First-principles data

When CuSiAsS (R3m) is calculated with DFT-r2SCAN (remark: doubtful), the average κL at room temperature is 14.51 W/mK, the lattice thermal conductivity κL along c at room temperature is 11.12 W/mK and the average lattice thermal conductivity of the isotopically pure crystal at room temperature is 14.69 W/mK.

We ran DFT-r2SCAN on LuSc2AlN4 (R3m, #160) (remark: doubtful) and found that its average κL at room temperature is 8.088 W/mK, its lattice thermal conductivity κL along c at room temperature is 5.211 W/mK and its average lattice thermal conductivity of the isotopically pure crystal at room temperature is 8.091 W/mK.

When ordered Ga0.5Al0.5N (P4/mmm, #123) (+1.5% uniaxial strain along [100]) is calculated with PET-MAD-S 1.6+D3(BJ) (machine-learned potential), the average κL at room temperature is 20.45 W/mK, the phonon thermal conductivity perpendicular to the c-axis at room temperature is 21.87 W/mK, the lattice thermal conductivity κL along c at room temperature is 17.59 W/mK and the average lattice thermal conductivity of the isotopically pure crystal at room temperature is 20.59 W/mK.

When Mg2Hg2ZnS5 (R3m, #160) is calculated with DFT-r2SCAN (remark: doubtful), the average κL at room temperature is 2.385 W/mK, the phonon thermal conductivity perpendicular to the c-axis at room temperature is 3.174 W/mK, the lattice thermal conductivity κL along c at room temperature is 0.808 W/mK and the average lattice thermal conductivity of the isotopically pure crystal at room temperature is 2.436 W/mK.

We ran PET-OMAD-S (machine-learned potential) on Al2BAs3 (P3m1, #156) (-0.5% uniaxial strain along [0001]) and found that its average κL at room temperature is 27.61 W/mK, its phonon thermal conductivity perpendicular to the c-axis at room temperature is 30.00 W/mK, its lattice thermal conductivity κL along c at room temperature is 22.84 W/mK and its average lattice thermal conductivity of the isotopically pure crystal at room temperature is 27.77 W/mK.

When SnPbTi2O6 (I4mm, #107) is calculated with PET-OMAD-S+D3(BJ) (machine-learned potential) (remark: doubtful: it relaxed to a cell whose proportions differ from the given one's by over 8%), the average κL at room temperature is 2.960 W/mK, the phonon thermal conductivity perpendicular to the c-axis at room temperature is 3.328 W/mK, the lattice thermal conductivity κL along c at room temperature is 2.223 W/mK and the average lattice thermal conductivity of the isotopically pure crystal at room temperature is 2.968 W/mK.

When magnesium orthosilicate (Fd-3m, #227) is calculated with PET-OMAD-S (machine-learned potential), the average κL at room temperature is 32.24 W/mK and the average lattice thermal conductivity of the isotopically pure crystal at room temperature is 33.14 W/mK. In the lab, Mg2SiO4 (forsterite, Pnma) shows a thermal conductivity of 5.1 W/(m K) (average value).

When MgZnO2 (P4/mmm) (-1.5% uniaxial strain along [110]) is calculated with DFT-r2SCAN, the average κL at room temperature is 20.67 W/mK, the phonon thermal conductivity perpendicular to the c-axis at room temperature is 21.74 W/mK, the lattice thermal conductivity κL along c at room temperature is 18.52 W/mK and the average lattice thermal conductivity of the isotopically pure crystal at room temperature is 21.26 W/mK.

When ordered Mg0.8Zn0.2O (R-3m, #166) (+1.6% biaxial strain in the (0001) plane) is calculated with PET-OMAD-S (machine-learned potential), the average κL at room temperature is 9.162 W/mK, the phonon thermal conductivity perpendicular to the c-axis at room temperature is 10.87 W/mK, the lattice thermal conductivity κL along c at room temperature is 5.753 W/mK and the average lattice thermal conductivity of the isotopically pure crystal at room temperature is 9.509 W/mK.

We ran DFT-r2SCAN on ordered MgS0.25Se0.75 (Pm-3m, #221) (remark: doubtful: the k-mesh, or the interpolation on it, may be too coarse) and found that its average κL at room temperature is 8.882 W/mK and its average lattice thermal conductivity of the isotopically pure crystal at room temperature is 9.002 W/mK.

We ran PET-MAD-S 1.6 (machine-learned potential) on beta-silicon nitride (P6_3/m, #176) and found that its average κL at room temperature is 164.8 W/mK, its phonon thermal conductivity perpendicular to the c-axis at room temperature is 109.2 W/mK, its lattice thermal conductivity κL along c at room temperature is 276.2 W/mK and its average lattice thermal conductivity of the isotopically pure crystal at room temperature is 172.7 W/mK. Experimentally, it has a thermal conductivity of 30 W/(m K) (ceramic, hot-pressed with sintering aids), a thermal conductivity of 69 W/(m K) (in the basal plane, 300 K) and a thermal conductivity of 180 W/(m K) (along c, 300 K).

We ran DFT-r2SCAN on hafnia (P4_2/nmc, #137) (at 7.5 GPa) (remark: doubtful: two programs disagree under PBEsol) and found that its average κL at room temperature is 7.027 W/mK, its phonon thermal conductivity perpendicular to the c-axis at room temperature is 7.662 W/mK, its lattice thermal conductivity κL along c at room temperature is 5.759 W/mK and its average lattice thermal conductivity of the isotopically pure crystal at room temperature is 7.036 W/mK. In experiments on HfO2 (monoclinic, P21/c) at ambient pressure, the thermal conductivity is 1.14 W/(m K). In experiments on HfO2 (phase not stated) at ambient pressure, the thermal conductivity is 1.14 W/(m K) (298 to 698 K).